Calculated properties

aluminum orthophosphate (space group I-4) by GGA-PBEsol => lattice parameter a 5.051 Å, lattice constant c 7.417 Å, crystal density 2.140 g/cc, mean nearest-neighbour (NN) spacing 1.568 Å [lab value: AlPO4 (berlinite, P3121): density 2.65 g/cm³]
KBaSeCl (space group P4/mmm) by r²SCAN => lattice parameter a 4.607 Å, lattice constant c 6.498 Å, crystal density 3.502 g/cc, mean nearest-neighbour (NN) spacing 3.249 Å
NbCo2B2 (space group I4/mmm) by r²SCAN => lattice parameter a 3.363 Å, lattice constant c 8.441 Å, crystal density 8.086 g/cc, mean nearest-neighbour (NN) spacing 2.075 Å
Ga (space group Cmcm) by r²SCAN => lattice parameter a 2.741 Å, b 7.880 Å, lattice constant c 3.365 Å, crystal density 6.370 g/cc, mean nearest-neighbour (NN) spacing 2.700 Å [lab value: a = 2.9, b = 8.13, c = 3.17 Å (257 K, diffraction, on the paper's own axes); Ga (Cmce): density 5.907 g/cm³ (at STP)]
Na2MgSnSe4 (space group I-4), under 1 GPa by r²SCAN => lattice parameter a 6.890 Å, lattice constant c 9.383 Å, crystal density 3.764 g/cc, mean nearest-neighbour (NN) spacing 2.621 Å, shortest bond length from Sn to its first coordination sphere 2.526 Å, maximum first-shell Sn–neighbour separation r_max 2.526 Å
Al2PSb (space group Cm) by HSE => lattice parameter a 13.59 Å, b 4.109 Å, lattice constant c 7.134 Å, crystal density 3.499 g/cc, mean nearest-neighbour (NN) spacing 2.448 Å, lattice angle β of the conventional cell 100.1 deg
BaCrF6 (space group R-3m), at 8 GPa by r²SCAN => lattice parameter a 7.121 Å, lattice constant c 6.863 Å, crystal density 5.014 g/cc, mean nearest-neighbour (NN) spacing 1.915 Å, shortest bond length from F to its first coordination sphere 1.809 Å, maximum first-shell F–neighbour separation r_max 1.809 Å [lab value: BaCrF6 (R-3m) at ambient pressure: a = 7.328, c = 7.137 Å]
2H-YCuO2 (space group P63/mmc), (0001) in-plane biaxial strain of +0.5% by r²SCAN => lattice parameter a 3.551 Å, lattice constant c 11.29 Å, crystal density 4.968 g/cc, mean nearest-neighbour (NN) spacing 1.927 Å, shortest bond length from O to its first coordination sphere 1.807 Å, maximum first-shell O–neighbour separation r_max 1.807 Å [lab value: unstrained YCuO2 (P63/mmc): a = 3.522, c = 11.42 Å (powder)]
silver tetrathiophosphate (space group Pmn21), (100) in-plane biaxial strain of +1% by r²SCAN => lattice parameter a 7.551 Å, b 6.979 Å, lattice constant c 6.575 Å, crystal density 4.628 g/cc, mean nearest-neighbour (NN) spacing 2.240 Å, shortest bond length from S to its first coordination sphere 2.049 Å [lab value: Ag3PS4 (Pmn21): a = 7.638, b = 6.853, c = 6.498 Å (single crystal, 296 K, single-crystal XRD, on the paper's own axes)]
Ca2CdTeO6 (space group R3) by r²SCAN => lattice parameter a 5.672 Å, lattice constant c 14.21 Å, crystal density 5.236 g/cc, mean nearest-neighbour (NN) spacing 2.039 Å
As2O3 (space group P31c) by r²SCAN (remark: doubtful: two programs disagree under PBEsol) => lattice parameter a 7.964 Å
Si3Ge (space group C2/m) by r²SCAN => lattice parameter a 14.44 Å, b 3.870 Å, lattice constant c 6.696 Å, crystal density 3.143 g/cc, mean nearest-neighbour (NN) spacing 2.362 Å, lattice angle β of the conventional cell 117.6 deg
InGaSb2 (space group P3m1) by r²SCAN => lattice parameter a 4.471 Å, lattice constant c 7.399 Å, crystal density 5.548 g/cc, mean nearest-neighbour (NN) spacing 2.709 Å, avg. distance from Ga to its 4 NNs 2.703 Å
NiPt2Au9 (space group C2/m) by r²SCAN => lattice parameter a 4.959 Å, b 8.583 Å, lattice constant c 9.494 Å, crystal density 18.54 g/cc, mean nearest-neighbour (NN) spacing 2.799 Å, lattice angle β of the conventional cell 99.99 deg
ScPdAgZn (space group Imm2) by r²SCAN => lattice parameter a 4.533 Å, b 4.541 Å, lattice constant c 6.435 Å, crystal density 8.139 g/cc, mean nearest-neighbour (NN) spacing 2.778 Å, avg. distance from Pd to its 8 NNs 2.781 Å
NaLi3Cl2I2 (space group C2) by GGA-PBEsol => lattice parameter a 13.01 Å, b 5.993 Å, lattice constant c 6.219 Å, crystal density 2.778 g/cc, mean nearest-neighbour (NN) spacing 2.493 Å, lattice angle β of the conventional cell 114.6 deg
V9Ti2Re (space group Cmmm), (010) in-plane biaxial strain of +1% by r²SCAN => lattice parameter a 4.294 Å, b 12.85 Å, lattice constant c 6.095 Å, crystal density 7.314 g/cc, mean nearest-neighbour (NN) spacing 2.570 Å, shortest bond length from V to its first coordination sphere 2.495 Å
HfAu4Zn3 (space group P4/mmm) by r²SCAN (remark: doubtful) => lattice parameter a 4.469 Å, lattice constant c 6.685 Å, average distance from the Hf site to its 8 nearest neighbors 2.833 Å
CaIrSn (space group P4/nmm), at 3 GPa by r²SCAN => lattice parameter a 4.378 Å, lattice constant c 6.970 Å, crystal density 8.727 g/cc, mean nearest-neighbour (NN) spacing 2.804 Å, shortest bond length from Sn to its first coordination sphere 2.671 Å, maximum first-shell Sn–neighbour separation r_max 2.671 Å
LaCoPoO6 (space group P312) by r²SCAN => lattice parameter a 5.191 Å, lattice constant c 5.251 Å, crystal density 6.813 g/cc, mean nearest-neighbour (NN) spacing 1.979 Å, shortest bond length from La to its first coordination sphere 2.447 Å, maximum first-shell La–neighbour separation r_max 2.447 Å
Cu3O (space group P-31m), under 3 GPa by r²SCAN => lattice parameter a 4.695 Å, lattice constant c 4.410 Å, crystal density 8.152 g/cc, mean nearest-neighbour (NN) spacing 2.046 Å, shortest bond length from O to its first coordination sphere 2.046 Å, maximum first-shell O–neighbour separation r_max 2.046 Å
TiMnCoSn (space group F-43m) by r²SCAN => lattice parameter a 6.023 Å, crystal density 8.525 g/cc, mean nearest-neighbour (NN) spacing 2.608 Å, shortest bond length from Mn to its first coordination sphere 2.608 Å, maximum first-shell Mn–neighbour separation r_max 2.608 Å
ScAlN2 (space group P4/mmm), under 6 GPa by r²SCAN => lattice parameter a 3.025 Å, lattice constant c 4.288 Å, crystal density 4.230 g/cc, mean nearest-neighbour (NN) spacing 2.139 Å, shortest bond length from Sc to its first coordination sphere 2.139 Å, maximum first-shell Sc–neighbour separation r_max 2.144 Å
YB (space group R-3m) by r²SCAN => lattice parameter a 3.347 Å, lattice constant c 21.30 Å, crystal density 4.808 g/cc, mean nearest-neighbour (NN) spacing 2.306 Å
cobalt digermanide (space group Cmce), (100) in-plane biaxial strain of -1.5% by r²SCAN => lattice parameter a 10.91 Å, b 5.519 Å, lattice constant c 5.522 Å, crystal density 8.159 g/cc, mean nearest-neighbour (NN) spacing 2.431 Å, shortest bond length from Co to its first coordination sphere 2.428 Å [lab value: unstrained CoGe2 (face-centered orthorhombic): density 7.5 g/cm³]
Nb2Se (space group P4/nmm) by r2SCAN+D3(BJ) => lattice parameter a 3.379 Å, lattice constant c 9.882 Å, crystal density 7.796 g/cc, mean nearest-neighbour (NN) spacing 2.712 Å, avg. distance from Nb to its 13 NNs 3.002 Å
CuPt-ordered Ga2PAs (space group R3m), (0001) in-plane biaxial strain of +0.5% by r²SCAN => lattice parameter a 3.948 Å, lattice constant c 19.22 Å, crystal density 4.711 g/cc, mean nearest-neighbour (NN) spacing 2.388 Å, shortest bond length from As to its first coordination sphere 2.431 Å, maximum first-shell As–neighbour separation r_max 2.452 Å
Cr2FeAl (space group Pmmm), (001) in-plane biaxial strain of -1.2% by GGA-PBEsol (remark: doubtful) => lattice parameter a 2.859 Å, b 3.827 Å, lattice constant c 4.135 Å, crystal density 6.855 g/cc, mean nearest-neighbour (NN) spacing 2.389 Å, shortest bond length from Al to its first coordination sphere 2.389 Å
HfAu2CuZn2 (space group C2/m) by r²SCAN => lattice parameter a 7.576 Å, b 4.389 Å, lattice constant c 5.836 Å, crystal density 13.12 g/cc, mean nearest-neighbour (NN) spacing 2.650 Å, avg. distance from Hf to its 14 NNs 2.981 Å
CaHfGeO5 (space group C2/c) by r²SCAN => lattice parameter a 6.829 Å, b 9.104 Å, lattice constant c 7.440 Å, crystal density 5.808 g/cc, mean nearest-neighbour (NN) spacing 1.879 Å, lattice angle β of the conventional cell 113.4 deg
ScBiS2 (space group C2/c), ε_[010] = -0.8%, uniaxial by GGA-PBEsol => lattice parameter a 16.85 Å, b 3.607 Å, lattice constant c 6.317 Å, crystal density 5.546 g/cc, mean nearest-neighbour (NN) spacing 2.585 Å, shortest bond length from Bi to its first coordination sphere 2.756 Å
Mg3Zn2Se2Te3 (space group R3m), +3% biaxial strain in the (10-10) plane by GGA-PBEsol => lattice parameter a 4.243 Å, lattice constant c 54.94 Å, crystal density 4.215 g/cc, mean nearest-neighbour (NN) spacing 2.613 Å, shortest bond length from Mg to its first coordination sphere 2.615 Å, maximum first-shell Mg–neighbour separation r_max 2.848 Å